Simulation summary

Q: What does SevenNet-0+D3(BJ) (machine-learned potential) give for CdGeO₇SiSn (P1) ((001) plane strained biaxially by +1%)?
A: The E_strained − E_unstrained is 1.530 meV per atom and the mean biaxial stress (tension positive) is 1.919 GPa.

Task: estimate the PET-OMat-S (machine-learned potential) result for O₄SiTi (F4̄3m).
Answer: cell volume per atom 21.0 Å³/atom

Task: estimate the PBE+U result for Ba₂LaMn₃O₇ (Pmmm).
Answer: unit cell dimension a 4.007 angstrom, cell parameter along the b axis 4.138 angstrom and cell length c 11.97 angstrom

Q: What does DFT (LDA) give for a two-dimensional crystal of BiSbSe₃ (in-plane ε_xx = ε_yy = +0.75%)?
A: The E_strained − E_unstrained is 0.736 meV per atom and the mean in-plane stress (σ_xx + σ_yy)/2 (negative in compression) is 0.681 N/m.

Measurements on unstrained SiO2 (P42/mnm) find a volume of 7.75 Å³/atom (diffraction).
Task: estimate the non-SCC DFTB (tight binding) result for stishovite (SiO2) (P42/mnm) (-3% uniaxial strain along [100]).
Answer: cell volume per atom 7.4 Å³/atom

Task: estimate the PET-OMat-S (machine-learned potential) result for Al₁₀CuMo (R3̄).
Answer: cell volume per atom 15.7 Å³/atom

Task: estimate the PBE+D3(BJ) result for Mo3ReS4Se4 (Pm).
Answer: DOS near E_F (about ±0.4 eV) 0.241 states/eV per atom

Task: estimate the rigid-ion Morse (force field) result for rutile GeO2 (P42/mnm) (+1% biaxial strain in the (001) plane).
Answer: E_strained − E_unstrained 2.813 meV per atom and mean biaxial stress (tension positive) 4.690 GPa

Q: What does r²SCAN+D3(BJ) give for SSb₂Te₂ (Cm)?
A: The min. Sb–1NN distance is 2.462 angstrom and the first-shell Sb bond distance (max.) is 3.222 angstrom.

Task: estimate the DFT-PBE result for N₅Nb₃Ti₂ (R3̄m) (remark: without LO-TO splitting).
Answer: maximum zone-center phonon frequency (no LO-TO splitting) 550 1/cm

Task: estimate the PBE+D3(BJ) result for Cl₆LuY (C2) (remark: without LO-TO splitting).
Answer: maximum zone-center phonon frequency (no LO-TO splitting) 262 1/cm

Q: What does DFT-PBEsol give for a two-dimensional crystal of As₂GePb (remark: doubtful)?
A: The electron affinity χ is 4.02 eV.

Experimentally, Cl4Zr (P2/c) has a volume of 27.82 Å³/atom (diffraction).
Q: What does PBE+D3(BJ) give for Cl₄Zr (P2/c)?
A: The cell volume per atom is 27.6 Å³/atom.

Task: estimate the DFT (LDA) result for LiPbBi (F-43m).
Answer: calculated band gap 0.00 eV

Task: estimate the PET-OMAD-S (machine-learned potential) result for Hf₂N₂S (P6₃/mmc).
Answer: lowest zone-centre optic mode frequency (negative when imaginary) 50.94 1/cm

Task: estimate the DFT (LDA) result for ordered InSe₀.₅S₀.₅ (P3̄m1).
Answer: harmonic average of the effective mass of holes over crystal directions 0.121 m₀, G_H 16.25 GPa, E_VRH 41.70 GPa, second-order elastic constant C11 76.37 GPa and second-order elastic constant C12 25.83 GPa

Task: estimate the DFT-PBE result for GeNiSi (F4̄3m) ((001) plane strained biaxially by -2%).
Answer: cell volume per atom 14.6 Å³/atom

Task: estimate the DFT-PBEsol result for NTiW (Cm) ((001) plane strained biaxially by -2.25%).
Answer: cell volume per atom 11.6 Å³/atom

Experiment gives Cd (P63/mmc) a bulk modulus of 46 GPa (298 K).
Task: estimate the CHGNet 0.3.0 (machine-learned potential) result for hcp Cd.
Answer: bulk elastic modulus 39 GPa

Experiment gives MoTe2 (P63/mmc) a highest zone-centre phonon of 290 cm⁻¹ (micro-Raman).
Q: What does rVV10 give for 3R-MoTe₂ (remark: without LO-TO splitting)?
A: The maximum zone-center phonon frequency (no LO-TO splitting) is 268 1/cm.

Q: What does DFT-r2SCAN give for a sheet of SnPtSe4 (-3% biaxial strain in its plane)?
A: The IP is 5.59 eV.

Task: estimate the DFT-r2SCAN result for GeO₈SiSn₂ (Pmmm) ((100) plane strained biaxially by +1%).
Answer: first-shell Si bond distance (max.) 1.965 angstrom and strain perpendicular to the (100) plane -0.664 %

Task: estimate the DFT-PBE result for Sr3HfZr2O9 (P4/mmm).
Answer: cell volume per atom 14.4 Å³/atom

Q: What does DFT-PBE give for ordered Zr₀.₅Ti₀.₅H (Pm) ((001) plane strained biaxially by +0.75%)?
A: The DOS near E_F (about ±0.4 eV) is 0.647 states/eV per atom, the E_strained − E_unstrained is 0.742 meV per atom and the mean biaxial stress (tension positive) is 1.516 GPa.

Task: estimate the DFT-r2SCAN result for ordered Ga₀.₅Al₀.₅ (C2/m) ((001) plane strained biaxially by +1%) (remark: doubtful: the k-mesh, or the interpolation on it, may be too coarse).
Answer: DOS near E_F (about ±0.2 eV) 0.356 states/eV per atom

Q: What does DFT-PBE give for CuAu-ordered GaAs₀.₅P₀.₅ (in the unit cell of Al₂AsP)?
A: The lowest zone-centre optic mode frequency (negative when imaginary) is 86.40 1/cm.

Measurements on Ru (P63/mmc) find a bulk modulus of 316 GPa.
Task: estimate the MACE-MPA-0 (machine-learned potential) result for face-centered cubic Ru.
Answer: bulk elastic modulus 322 GPa

Q: What does DFT-PBE give for ordered Sn₀.₅Si₀.₅O₂ (P4̄2₁m) (in the unit cell of SnGeO₄)?
A: The harmonic average of the effective mass of holes over crystal directions is 1.723 m₀.

Q: What does PET-MAD-S 1.6 (machine-learned potential) give for a two-dimensional crystal of BrIn?
A: The lowest zone-centre optic mode frequency (negative when imaginary) is 22.55 1/cm.

Q: What does DFT (LDA) give for O₆ScY₃ (R3) ((101̄0) plane strained biaxially by -0.5%)?
A: The E_strained − E_unstrained is 0.481 meV per atom and the mean biaxial stress (tension positive) is -1.176 GPa.

Q: What does DFT (LDA) give for AuMg (P6₃/mmc)?
A: The DOS near E_F (about ±0.2 eV) is 0.285 states/eV per atom and the average electron speed at the Fermi level is 10.24 10⁵ m/s.

Q: What does DFT-PBEsol give for AlCu₂GaSe₄ (I4̄)?
A: The harmonic average of the effective mass of holes over crystal directions is 0.197 m₀.